- wurtzite GaAs (space group P63mc): GFN1-xTB (tight binding) V/N 24.1 Å^3/atom [experiment: GaAs (F-43m): volume 22.59 Å³/atom (diffraction)]
- α-ferrous sulfate, +1.2% uniaxial strain along [100]: DFT-PBE total magnetic moment per atom 0.67 μB/atom
- ScTaMnCo (space group P4mm): DFT-PBEsol average Fermi velocity 2.545 10⁵ m/s, largest on-site spin moment 0.036 μB
- 3R-tungsten disulfide (space group R3m): GFN1-xTB (tight binding) minimum optical phonon frequency ω_min at the Γ point (imaginary modes negative) 309.8 1/cm